Calculated properties

B2 MgAu (space group Pm-3m), +1.5% biaxial strain in the (111) plane; PBE; calculated VBM–CBM gap: 0.0 eV
tetragonal Cd3Hg2Se5 (space group I-4m2, tetragonal), (110) plane strained biaxially by -2.4%; PBEsol; volume per atom: 28 Å³ per atom
orthorhombic GeMgSb2 (space group Pna21, orthorhombic); PET-OMat-S+D3(BJ) (machine-learned potential); volume per atom: 31 Å³ per atom
tetragonal Ge2Si2VW (space group P4/mmm, tetragonal), (001) plane strained biaxially by -2%; r²SCAN; lattice constant a: 3.168 Å; unit cell dimension c: 8.034 Å; crystallographic density Dx: 8.983 g/cm³; average nearest-neighbor distance: 2.557 Å; shortest Ge–X distance (X in the first shell): 2.615 Å; maximum first-shell bond length around germanium: 2.804 Å
monoclinic MnSi2Ti (space group P21, monoclinic), uniaxial strain ε = -1% along [001]; PBEsol; volume per atom: 13 Å³ per atom
tetragonal Lu2NP (space group P4/mmm, tetragonal); MACE-MPA-0 (machine-learned potential); formation energy per atom: -1.4 eV/atom
tetragonal CsF5MnRb2 (space group P4/mbm, tetragonal); r²SCAN; total magnetic moment per atom: 0.6 μB/atom
rhombohedral HfNbO4 (space group R-3m, rhombohedral); SevenNet-l3i5 (machine-learned potential); frequency of the lowest Γ-point optical mode (negative values denote imaginary frequencies): 64.51 cm^-1
orthorhombic FeTe2, +2% [010] uniaxial strain, lateral dimensions fixed; SCAN; calculated Eg^dir: 0.770 eV
orthorhombic GaIn3P4 (space group Pmm2, orthorhombic), +3% biaxial strain parallel to (001), zero out-of-plane strain; HSE06@PBE; calculated VBM–CBM gap: 1.1 eV; vs measured: In0.75Ga0.25P (P63mc): band gap 1.6 eV (nanostructure, 10 K, photoluminescence assigned to band-to-band emission)
trigonal AlGeMo (space group P3212, trigonal), (0001) plane strained biaxially by +2.4%; SCAN; volume per atom: 15 Å³ per atom
tetragonal FePt3 (space group P4/mmm, tetragonal), (001) plane strained biaxially by +1.5%; CHGNet 0.3.0 (machine-learned potential); volume per atom: 15 Å³ per atom; vs measured: unstrained FePt3 (Pm-3m): volume 14.42 Å³/atom (diffraction)